Calculated properties

| Compound | Symmetry | System | Functional | Remark | Result | expt. |
|---|---|---|---|---|---|---|
| 1T-HfSe2 | P-3m1 | - | r²SCAN+rVV10 | without LO-TO splitting | ω_max(Γ) 222 cm^-1 | - |
| RuCo2Ni | P-6m2 | - | DFT (r2SCAN) | - | total magnetic moment per atom 1.05 μB per atom | - |
| layered NiLiO2 | - | - | DFT (PBEsol) | doubtful | Fermi velocity averaged over the Fermi surface 1.832 10⁵ m/s | - |
| delafossite InAgO2 | - | - | DFT (LDA) | - | volume 14.2 Å^3/atom | volume = 14.63 Å³/atom (diffraction) |
| WMoSe4 | P-6m2 | -1.2% biaxial strain in the (0001) plane | GFN1-xTB (tight binding) | - | directionally averaged hole effective mass (harmonic mean) 0.750 m₀; strain-induced change in total energy 3.131 meV atom⁻¹; average in-plane stress (σ_xx + σ_yy)/2 (tensile > 0) -2.187 GPa | - |
| Ti3AlN | Pm-3m | - | DFT (PBEsol) | - | lowest optical-branch frequency at the BZ center (negative for an imaginary mode) 120.4 cm^-1 | - |
| GeSiO4 | P1 | P1 order with 50% unlike pairs | DFT (PBE) | - | ΔE_f -2.20 eV per atom | - |
| ZrVSi | P4/nmm | - | DFT (LDA) | - | volume 15.6 Å^3/atom | volume = 16.41 Å³/atom (diffraction) |
| TaCuS3 | Pnma | +1% biaxial strain in the (001) plane | DFT (r2SCAN) | - | strain-induced change in total energy 1.483 meV atom⁻¹; average in-plane stress (σ_xx + σ_yy)/2 (tensile > 0) 1.166 GPa | - |
| GeSiCSn | Cm | -1.5% biaxial strain in the (001) plane | PET-MAD-S 1.6 (machine-learned potential) | - | strain-induced change in total energy 4.486 meV atom⁻¹; average in-plane stress (σ_xx + σ_yy)/2 (tensile > 0) -2.696 GPa | - |
| Al4Ag | P-6m2 | +1% biaxial strain in the (11-20) plane | PET-MAD-S 1.6 (machine-learned potential) | - | strain-induced change in total energy 1.294 meV atom⁻¹; average in-plane stress (σ_xx + σ_yy)/2 (tensile > 0) 1.297 GPa | - |
| Na2H2OTe | Pm | -3% uniaxial strain along [010], other dimensions held | HSE06@PBE | - | calculated bandgap energy 2.18 eV | - |
| rock salt ScSe | - | +2.4% uniaxial strain along [111] | WC | - | volume 20.2 Å^3/atom | unstrained ScSe (Fm-3m): volume = 20.09 Å³/atom (diffraction) |
| SnSiGe2 | P-4m2 | -2% uniaxial strain along [100] | DFT (LDA) | - | lowest optical-branch frequency at the BZ center (negative for an imaginary mode) 58.49 cm^-1 | - |
| Mg2AsTe2 | P63/mmc | - | DFT (PBE) | - | calculated bandgap energy 0.00 eV | - |
| K2TaNbO6 | P4/mmm | +2.4% shear strain between [100] and [001] | DFT (PBEsol) | - | lowest optical-branch frequency at the BZ center (negative for an imaginary mode) -172.3 cm^-1; average ε_∞ 6.026; polarization-averaged long-wavelength refractive index 2.455 | KTa0.5Nb0.5O3 (alloy): refractive index = 2.275 (film, at 488 nm) |
| Al2CuRh | P4mm | -2% biaxial strain in the (001) plane | PET-MAD-S 1.6 (machine-learned potential) | - | volume 13.3 Å^3/atom | - |
| HfZrSn2Te8 | - | sheet | rSCAN | - | workfunction 5.28 eV | - |
| Zn4WO7 | F-43m | - | DFT (LDA) | - | a-axis length 8.402 angstrom; mass density 6.242 g cm⁻³; mean nearest-neighbor separation 1.894 angstrom; shortest O–neighbor distance in the first coordination shell 1.860 angstrom; maximum first-shell O–neighbour separation r_max 1.920 angstrom | - |
| HgSeWO6 | P-421m | - | r²SCAN+rVV10 | doubtful: it includes the strain energy of another functional's geometry | ΔE_f -1.32 eV per atom | - |
| GaS | - | sheet, +6% uniaxial strain in its plane, at right angles to a shortest lattice vector | PET-OMAD-S (machine-learned potential) | - | lowest optical-branch frequency at the BZ center (negative for an imaginary mode) 66.82 cm^-1 | - |
| TaNb2P3 | Immm | - | WC | - | mean density of states in a window of roughly ±0.2 eV centred on E_F 0.681 states/eV per atom | - |
| Mn2SeTe | C222 | +1% uniaxial strain along [001] | DFT (PBEsol) | - | maximum site-projected spin moment 3.865 μ_B; strain-induced change in total energy 0.157 meV atom⁻¹; tension-positive uniaxial stress 0.196 GPa | - |
| TlScSe2 | R-3m | - | DFT (r2SCAN) | - | volume 26.2 Å^3/atom | - |